Simulation summary

Ni2CuSn (space group I4/mmm), under biaxial strain of -1% in the (001) plane / r2SCAN+rVV10 / volume 12.7 Å³/atom; vs observed: unstrained Ni2CuSn (Fm-3m): volume = 13.05 Å³/atom (diffraction)